Calculated properties

Crystal & Symmetry & System & Theory & Remark & Result & experimental value \\
\hline
MoTiHg3O2F8 & No. 7 & gap: G0W0, wavelength: 589, thickness: 500 & an independent-particle absorption spectrum (r²SCAN, shifted to G0W0's gap) & - & computed energy of the absorption threshold above the fundamental gap 0.04 eV; real refractive index (589 nm) 1.92; birefringence at 589 nm 0.376 & - \\
sodium cadmium tin oxide (Na2CdSnO4) & No. 10 & - & r²SCAN & - & heat of formation -1.73 eV/atom & - \\
MoSm2SiO8 & No. 2 & NM calculation & r²SCAN & 4f levels left out & computed band gap 2.46 eV & - \\
AlB2-type Ga2Ba & No. 191 & - & PBEsol & - & electron-phonon resistivity at 300 K 118.3 micro-ohm cm & - \\
Au2Be intermetallic & No. 139 & - & r²SCAN & - & magnetic moment 0.00 μ_B/atom & - \\
cesium copper sulfide (CsCu3S2) & No. 164 & - & r²SCAN+rVV10 & - & D_calc 4.09 g/cm³; E_hull (compound itself excluded from the hull) 15 meV atom⁻¹; cohesion energy 3.81 eV/atom & - \\
Na2PbBi intermetallic & No. 225 & - & r²SCAN+rVV10, from the optical spectrum & - & Drude plasma frequency 7.18 eV & - \\
manganese(II) sulfide & No. 194 & - & r²SCAN+rVV10 & - & average volume per atom 16.9 Å³ per atom & MnS (F-43m): volume = 21.95 Å³/atom (diffraction) \\
LiGa2 intermetallic & No. 129 & - & r²SCAN & - & D_calc 4.54 g/cm³; cohesion energy 2.60 eV/atom; density of states at the Fermi level 0.222 per eV per atom & - \\
antimony oxybromide & No. 129 & - & r²SCAN & - & heat of formation -1.05 eV/atom & - \\
PdSiSe & Pca21 & - & HSE06 & - & computed band gap 0.44 eV & - \\
lithium niobium nitride (LiNbN2) & No. 62 & - & r²SCAN & - & heat of formation -1.14 eV/atom & - \\
hafnium tantalum thallium telluride (HfTaTl5Te) & No. 129 & - & r²SCAN+rVV10 & - & D_calc 11.82 g/cm³; E_hull (compound itself excluded from the hull) 36 meV atom⁻¹; cohesion energy 3.83 eV/atom; density of states at the Fermi level 0.54 per eV per atom & - \\
Pd5InAl intermetallic & No. 123 & - & r²SCAN & - & D_calc 9.95 g/cm³; E_hull (compound itself excluded from the hull) 87 meV atom⁻¹; cohesion energy 4.34 eV/atom; density of states at the Fermi level 0.31 per eV per atom & - \\
YBe2Al2 intermetallic & No. 139 & - & PBEsol, Reuss's bound at 300 K & - & bulk modulus in the Reuss approximation at 300 K calculated with the PBEsol functional 90 GPa & - \\
WOBr3 & C2/m & - & HSE06 & - & computed band gap 1.01 eV & - \\
Nb2O3Br3 & No. 5 & - & r²SCAN+rVV10 & - & electron DOS mass 2.69 m_e; minimum directional electron effective mass 0.35 m_e; splitting between the lowest and next conduction bands at the conduction band minimum 0.30 eV; density of states effective mass of holes mdh 11.17 m_e; hole effective mass in the lightest direction 3.99 m_e; maximum eigenvalue of the hole effective-mass tensor 40.77 m_e & - \\
lanthanum nickel aluminum silicide (LaNi2Al4Si) & No. 71 & - & PBEsol & - & magnetic moment 0.00 μ_B/atom & - \\
KYTe2O6 & No. 14 & - & HSE06 & - & computed direct band gap 4.80 eV & - \\
lithium molybdenum oxide (LiMoO3) & No. 161 & - & r²SCAN, from the optical spectrum & - & Drude plasma frequency 4.59 eV & - \\
half-Heusler NiMgSb & No. 216 & - & r²SCAN & - & principal plasma energy ratio ħω_p,mid/ħω_p,max 1 & - \\
silver cadmium gallium telluride (AgCdGaTe3) & No. 8 & - & HSE06 with spin-orbit coupling & - & HSE06 valence-band-edge Rashba constant 0.29 eV Å; overall uniaxial spin fraction at the conduction band minimum in HSE06 58 %; difference between the minimum direct gap and the fundamental gap (HSE06+SOC) 0.00 eV; overall proportion of VBM spin polarization along one axis from HSE06 66 %; valley splitting Δv of the valence band edge at the HSE06 level 0.000 meV & - \\
CdHTeF & No. 184 & - & the Wannier-Mott model (on r²SCAN's masses and permittivity) & - & exciton Bohr radius (Wannier-Mott model) 35.9 Å; exciton binding energy Eb (Wannier–Mott model) 0.033 eV & - \\
La3BS6 & No. 36 & - & HSE06 & - & computed direct band gap 2.75 eV & - \\